HfZrNiSi2 (I-4m2) by SevenNet-l3i5 (machine-learned potential) → heat of formation -0.54 eV atom⁻¹
NaFeP2S7 (C2) by PBE → heat of formation -0.38 eV atom⁻¹
CuPSe2 (R3m) by PBE → heat of formation 0.02 eV atom⁻¹
MgHgS2 (P-4m2) by PET-OMat-S (machine-learned potential) → heat of formation -0.77 eV atom⁻¹
Zr3Nb3SnSb (R3) by r2SCAN (remark: doubtful: it includes the strain energy of another functional's geometry) → heat of formation -0.31 eV atom⁻¹
PrBi2O4I (P4/mmm) by r2SCAN (remark: doubtful: it includes the strain energy of another functional's geometry) → heat of formation -2.09 eV atom⁻¹
NaPt2S3 (R-3m) by PBEsol → heat of formation -0.64 eV atom⁻¹
BaTiO3 (Amm2) by PBEsol → heat of formation -3.22 eV atom⁻¹; vs measured: BaTiO3 (P4mm): formation enthalpy = -1659.8 kJ/mol (298 K)
LaLuN2 (P4/mmm) by PET-OMat-S (machine-learned potential) → heat of formation -1.49 eV atom⁻¹
orthorhombic perovskite potassium niobate, Pm starting geometry by MACE-MPA-0 (machine-learned potential) → heat of formation -2.60 eV atom⁻¹; vs measured: formation enthalpy = -1336 kJ/mol (orthorhombic perovskite, powder, 298 K, oxide melt solution calorimetry with thermochemical cycle)
ScAlN2 (R-3m) by rev-vdW-DF2 → heat of formation -1.76 eV atom⁻¹
ZrAg (R-3m) by LDA → heat of formation 0.04 eV atom⁻¹
Zn4SeTe3 (P4mm) by PBE (remark: doubtful: it includes the strain energy of another functional's geometry) → heat of formation -0.37 eV atom⁻¹
Ga2CO (R-3m) by PBEsol → heat of formation -0.21 eV atom⁻¹
Bi2Sb2S3Te3 (Cm) by LAK (remark: doubtful: it includes the strain energy of another functional's geometry) → heat of formation -0.16 eV atom⁻¹
WMoAl10 (P312) by PBEsol → heat of formation -0.20 eV atom⁻¹